Simulation summary

We ran GFN1-xTB (tight binding) on GeBi2Se4 (R-3m) (at 1.5 GPa) and found that its volume is 23.3 Å³/atom.
When AlNbO4 (F-43m) (at 4 GPa) is calculated with r²SCAN (remark: without LO-TO splitting), the top optical phonon is 1097 cm-1.
We ran r²SCAN on Zr2GaN (C2/m) and found that its lattice constant a is 5.648 Å, its lattice constant b is 3.258 Å, its lattice constant c is 7.233 Å, its density is 6.877 g/cm³, its mean distance to the nearest neighbour is 2.430 Å and its mean distance from Ga to its 12 nearest neighbours is 3.085 Å.
We ran PBEsol on KNaMg2As2 (P4mm) and found that its elastic constant C33 is 42.17 GPa, its elastic constant C44 is 10.07 GPa, its Poisson's ratio (Hill average) is 0.273, its longitudinal speed of sound in a polycrystal is 4.253 km/s, its transverse speed of sound in a polycrystal is 2.378 km/s and its elastic Debye temperature is 270.3 K.
We ran r²SCAN on PdAg3 (I4/mmm) (remark: doubtful) and found that its mean Fermi velocity is 11.19 10⁵ m/s.
We ran r2SCAN+rVV10 on V2MoTi (Immm) and found that its volume is 14.5 Å³/atom.
We ran r²SCAN on Cs3KLi2P2 (Pm) (under +2.25% shear between [001] and [010]) and found that its mean distance to the nearest neighbour is 2.998 Å, its shortest distance from Cs to its first shell of neighbours is 3.577 Å and its longest distance from Cs to its first shell of neighbours is 4.641 Å.
We ran r2SCANh on AcSBr (P4/nmm) ([001] axis strained uniaxially by +2.4%) and found that its calculated smallest direct gap is 4.416 eV, its energy relative to the unstrained cell is 4.209 meV/atom and its uniaxial stress, positive in tension is 1.797 GPa.
When MgZn4Se5 (I-4m2) (biaxially strained by -3% in the (001) plane) is calculated with vdW-DF2, the volume is 25.3 Å³/atom.
When Ca3S2Se (P-3m1) is calculated with PBEsol, the bulk modulus is 58 GPa.
We ran PBE0 on InB4NAs4 (R3m) (biaxially strained by +2.4% in the (10-10) plane) and found that its calculated smallest direct gap is 1.292 eV, its energy relative to the unstrained cell is 16.59 meV/atom and its mean in-plane stress, positive in tension is 7.548 GPa.
When In3AlAs2SbP (Cm) is calculated with PET-OMAD-S (machine-learned potential), the energy of formation is -0.19 eV/atom.
We ran WC on WO3 (P-42_1m) (biaxially strained by +1.5% in the (001) plane) and found that its volume is 14.1 Å³/atom. In experiments on unstrained WO3 (P21/c), the volume is 13.24 Å³/atom (diffraction).
We ran r²SCAN on MgAlB4 (P6/mmm) and found that its energy of formation is -0.18 eV/atom.
When MgHgZnCdTe4 (Cm) is calculated with r²SCAN, the energy of formation is -0.58 eV/atom.
We ran r²SCAN on Cs2SCl6 (Fm-3m) and found that its volume is 30.2 Å³/atom.
We ran PBEsol on RbLaO2 (P6_3/mmc) and found that its bulk modulus is 71 GPa.
When Mg2Ni4AsP3 (Amm2) (under +3.6% shear between [100] and [001]) is calculated with HSE06, the density of states within about 0.2 eV of the Fermi level is 0.294 states/eV per atom, the energy relative to the unstrained cell is 1.367 meV/atom and the shear stress is 0.936 GPa.
We ran LDA on Al4AsP3 (P3m1) and found that its hole mass (harmonic mean over directions) is 0.361 m_e, its shear modulus (Hill average) is 44.12 GPa, its Young's modulus (Hill average) is 113.1 GPa, its elastic constant C11 is 151.8 GPa and its elastic constant C12 is 60.43 GPa.
When Mg3ZnSe4 (Amm2) is calculated with r²SCAN, the mean distance from Zn to its 4 nearest neighbours is 2.486 Å.
When W2MnCr3 (Amm2) is calculated with HSEsol, the volume is 12.4 Å³/atom.
When PtAuSn4 (P4/mmm) is calculated with PET-OMat-S (machine-learned potential) (remark: without LO-TO splitting), the top optical phonon is 137 cm-1.
When MgTi2Ir3 (P4/mmm) is calculated with PBEsol, the resistivity times mean free path, ρλ (in the basal plane) is 20.14 10⁻¹⁶ Ω m², the resistivity times mean free path, ρλ (along c) is 6.350 10⁻¹⁶ Ω m², the Poisson's ratio (Hill average) is 0.286, the longitudinal speed of sound in a polycrystal is 4.821 km/s, the transverse speed of sound in a polycrystal is 2.638 km/s and the elastic Debye temperature is 356.8 K.
When PtAuAg2 (P-6m2) is calculated with SevenNet-0 (machine-learned potential), the shear modulus (Hill average) is 19.91 GPa, the Young's modulus (Hill average) is 56.90 GPa, the elastic constant C11 is 170.4 GPa, the elastic constant C12 is 130.2 GPa, the elastic constant C13 is 108.1 GPa and the elastic constant C33 is 167.8 GPa.